r²SCAN predicts that Mn2FeNi [P4/mmm] has a theoretical band gap E$_{g}$ of 0.00 eV.

r²SCAN predicts that GeSiO$_{4}$ [Cmmm] (remark: doubtful: it includes the strain energy of another functional's geometry) has an enthalpy of formation of -2.28 eV/atom.

GGA-PBE predicts that InAuSi [I4mm] has a density of states within about 0.2 eV of the Fermi energy of 0.449 states/eV per atom and an average electron speed at the Fermi level of 9.604 10⁵ m/s.

PET-OMat-S (machine-learned potential) gives CuAu-I ordered GaInAs2 [P-4m2] (-1% biaxial strain in the (001) plane) an atomic volume of 26.4 Å^3/atom.

revPBE gives SnSi$_{2}$ [P6/mmm] (at a pressure of 3 GPa) (remark: doubtful: it includes the strain energy of another functional's geometry) an enthalpy difference with respect to the Imma structure of 243.2 meV atom⁻¹.

mBJ gives Zr$_{3}$Hf$_{2}$O$_{10}$ [R$\bar{3}$m] (at a pressure of 2 GPa) a directionally averaged hole effective mass (harmonic mean) of 0.762 m_0.

GGA-PBEsol predicts that Al$_{5}$P$_{4}$As [I$\bar{4}$] has an aggregate shear-wave velocity V$_{S}$ of 4.096 km s⁻¹ and an elastic-constant Debye temperature T$_{D}$ of 492.8 K.

GLLB-SC gives a 2D form of HgCl$_{2}$ a directionally averaged hole effective mass (harmonic mean) of 1.460 m_0.

r²SCAN gives Pb2GaNbO6 [Amm2] (remark: doubtful: it includes the strain energy of another functional's geometry) an enthalpy of formation of -2.06 eV/atom.

r²SCAN gives H$_{2}$ZnSO$_{5}$ [P$\bar{1}$] an atomic volume of 9.7 Å^3/atom. In experiments on H2ZnSO5 (C2/c), the volume is 9.83 Å³/atom (diffraction).

r²SCAN predicts that GaCrCa$_{3}$O$_{6}$ [R$\bar{3}$c] has a theoretical E$_{g}$ sampled on the k-grid (possibly larger than the full-zone gap, set to 0 when less than 0.1 eV) of 2.16 eV.

MACE-MPA-0 (machine-learned potential) gives NaCl-type MgSe (+1.2% (111) biaxial strain) an atomic volume of 21.2 Å^3/atom.

SevenNet-l3i5 (machine-learned potential) gives Al$_{7}$CoTi$_{4}$ [Imm2] (-3% (001) biaxial strain) an energy difference ΔE with respect to the unstrained lattice of 11.91 meV atom⁻¹ and a mean in-plane normal stress in the tension-positive convention of -4.517 GPa.

GGA-PBEsol predicts that Cr2SeTe [Amm2] has a distance from chromium to the furthest atom in its first coordination sphere of 2.779 Å.

PBEsol+SOC gives Cd$_{3}$CTe [Pmmm] (at a pressure of 2 GPa) a theoretical band gap E$_{g}$ of 0.00 eV.

r²SCAN predicts that orthorhombic Nb₃Mo₃AgAl [Pmm2] has a density of states within about 0.2 eV of the Fermi energy of 1.017 states/eV per atom.